First-principles data

With r²SCAN, we obtain for La4Os4Fe2O19 (I222) a maximum site-projected spin moment of 3.950 μ_B.
With PBE, we obtain for CrMnO3 (R3) (remark: doubtful) a maximum site-projected spin moment of 4.053 μ_B.
With PBE, we obtain for Fe2SSe (I212121) (with the lattice vectors of Mn2SSe) a maximum site-projected spin moment of 3.097 μ_B.
With PBEsol, we obtain for K2ReCl3Br3 (R3m) (sheared by +1.5% between the [0001] and [1-100] axes) a maximum site-projected spin moment of 2.324 μ_B.
Calculations on KLaRu2O6 (P4/mmm) with PBE (remark: doubtful) yield a maximum site-projected spin moment of 0.175 μ_B.
Calculations on beta-CrPO4 with PBEsol (remark: not the ground state) yield a maximum site-projected spin moment of 2.795 μ_B. When it is measured, the ordered moment is 2.5 μB (β, CrVO4 type, for Cr, neutron diffraction).
Calculations on AgCuMn2O4 (P63/mmc) with PBE+U yield a maximum site-projected spin moment of 4.150 μ_B.
Calculations on TiFeRuO5 (P-1) with r²SCAN yield a maximum site-projected spin moment of 3.750 μ_B.
With r²SCAN, we obtain for Hf2TiVO8 (Cm) ((100) in-plane biaxial strain of +2%, no out-of-plane cell relaxation) a maximum site-projected spin moment of 0.748 μ_B and a ⟨σ∥⟩ (tension positive) of 7.111 GPa.
With PBE, we obtain for MgMnB (P6222) a maximum site-projected spin moment of 2.090 μ_B.
With PBE, we obtain for Zr6Fe7Zn16 (Fm-3m) a maximum site-projected spin moment of 2.470 μ_B.
With PBEsol, we obtain for LiFeF3 (Cmc21) ((001)-plane biaxial strain: +1.2%) a maximum site-projected spin moment of 3.503 μ_B.
With PBE, we obtain for LuCoIn4 (P2/m) a maximum site-projected spin moment of 0.690 μ_B.
With PBE+U, we obtain for CsVO2F2 (Pnma) a maximum site-projected spin moment of 0.000 μ_B.
Calculations on Cs2MoNaF6 (Fm-3m) ((111)-plane biaxial strain: -2.4%) with HSE06@PBE yield a maximum site-projected spin moment of 2.456 μ_B.
With PBE, we obtain for Hf9Mn4Fe (P63/mmc) a maximum site-projected spin moment of 0.430 μ_B.
With PBEsol, we obtain for Cs2TlFeF6 (Fm-3m) a maximum site-projected spin moment of 4.322 μ_B.
Calculations on Mn3Ag4ZnO8 (C2/m) with r²SCAN yield a maximum site-projected spin moment of 3.740 μ_B.
With RPBE, we obtain for Tl2MnGeTe4 (I-42m) (-1.2% biaxial strain in the (001) plane) a maximum site-projected spin moment of 4.424 μ_B.
With PBE+U, we obtain for Li2NiMn3O8 (R-3m) ((0001)-plane biaxial strain: +1%) (remark: not the ground state) a maximum site-projected spin moment of 2.871 μ_B. In the lab, unstrained LiNi0.5Mn1.5O4 (cation-ordered cubic spinel, P4332) shows an ordered moment of 2.8 μB (for Mn, 5 K, neutron powder diffraction).
With SCAN, we obtain for SbInNi2O6 (R3) ((0001)-plane biaxial strain: +3%) a maximum site-projected spin moment of 1.636 μ_B. When SbInNi2O6 (R3) is measured, the ordered moment is 1.89 μB (for Ni, at 1.7 K, by neutron diffraction, on a powder).
Calculations on Sr2HfMnO6 (P4/mmm) (under uniaxial strain of +3% in the [100] direction) with PBE (remark: not the ground state) yield a maximum site-projected spin moment of 2.770 μ_B.
With PBE+U, we obtain for EuAgHg (Pnma) a maximum site-projected spin moment of 6.770 μ_B.
Calculations on Gd2CuO4 (I4/mmm) with PW91 yield a maximum site-projected spin moment of 6.881 μ_B.